Simulation summary

## CdPtIr5La2 [Cm, no. 8], at 10 GPa
PET-OMAD-S (machine-learned potential) results
volume: 18.0 Å³/atom

## Mn4Co3Fe [P4/mmm]
MEAM (force field) results
volume: 11.5 Å³/atom

## ordered FeIn0.5Ga1.5Se4 [C2, no. 5], (001)-layered antiferromagnetic order
GGA-PBEsol results
volume: 24.2 Å³/atom

## KPH [P1, no. 1]
r2SCAN meta-GGA results
volume: 25.3 Å³/atom

## Sn2InCuO6 [R3, no. 146], under uniaxial strain of -1% in the [11-20] direction
r2SCAN meta-GGA results
volume: 12.4 Å³/atom

## In8CoLa2 [P4/mmm, no. 123]
SevenNet-l3i5 (machine-learned potential) results
volume: 25.3 Å³/atom

## Cu2BaSe2 [Pnma, no. 62]
DFT-LDA results
volume: 20.3 Å³/atom
measured: volume = 21.78 Å³/atom (diffraction)

## GaW4GeC2 [P-6m2, no. 187]
r2SCAN meta-GGA results
volume: 13.3 Å³/atom

## GaPtMg2O6 [R3, no. 146]
GGA-PBEsol results
volume: 10.2 Å³/atom

## Pt7Ge [Fm-3m, no. 225]
PET-OMat-S (machine-learned potential) results
volume: 15.6 Å³/atom

## IrY3 [Cmcm, no. 63], at 2 GPa
GGA-PBEsol results
volume: 25.1 Å³/atom

## ordered GaSb0.25As0.75 [Cm, no. 8], under uniaxial strain of +3% in the [001] direction
MACE-MPA-0 (machine-learned potential) results
volume: 25.6 Å³/atom